First-principles data

trigonal SrCd2Sb2 (P-3m1, trigonal)
functional: PBE+D3
calculated band gap: 0.05 eV

olivine-type Mg2GeSe4
functional: r2SCANh
calculated band gap: 2.49 eV
experimental value: band gap = 2.02 eV (orthorhombic, single crystal)

monoclinic ZnWO4 (zinc tungsten oxide) (P2/c, monoclinic)
functional: rVV10
calculated band gap: 2.79 eV

natrotantite (Na2Ta4O11), at the r²SCAN equilibrium geometry
functional: DD-r2SCANH with spin-orbit coupling
calculated band gap: 5.63 eV
experimental value: band gap = 4.3 eV (powder)

trigonal RbAg2SbS4 (P3221, trigonal)
functional: DFT-HSE06
calculated band gap: 1.84 eV

scheelite lithium yttrium fluoride, at the r²SCAN equilibrium geometry
functional: PBEsol with ACBN0's U's
calculated band gap: 12.08 eV
experimental value: band gap = 10.3 eV (scheelite, single crystal)

BaTiSi3O9 (P-6c2)
functional: B3LYP
calculated band gap: 5.17 eV

KLuW2O8 (C2/c)
functional: r2SCANh
calculated band gap: 4.90 eV

monoclinic Tl2Te3 (dithallium tritelluride) (Cc, monoclinic)
functional: r2SCAN0
calculated band gap: 1.69 eV
experimental value: Tl2Te3 (C2/c): band gap = 0.7 eV (single crystal, conductivity and Hall effect)

LiV3O8 (P21/m)
functional: AM05
calculated band gap: 1.57 eV

xenotime-type lutetium orthophosphate
functional: PBE0
calculated band gap: 8.74 eV
experimental value: band gap = 8.27 eV (approximate value)

tiemannite (mercuric selenide)
functional: r2SCAN0
calculated band gap: 0.53 eV
experimental value: band gap = 0.0 eV (zero-gap material)

monoclinic gallium(II) telluride (C2/m, monoclinic), using the r2SCAN-rVV10 relaxed structure
functional: PBEsol-1/2
calculated band gap: 1.32 eV
experimental value: band gap = 1.66 eV (298 K)

langbeinite-type dithallium dicadmium sulfate
functional: DFT-HSE06
calculated band gap: 6.03 eV

β-beryllium diiodide
functional: r2SCAN+rVV10, corrected for spin-orbit coupling
calculated band gap: 4.02 eV

MgAl2O4 spinel (Fd-3m), on the r2SCAN structure
functional: DD-r2SCANH
calculated band gap: 9.29 eV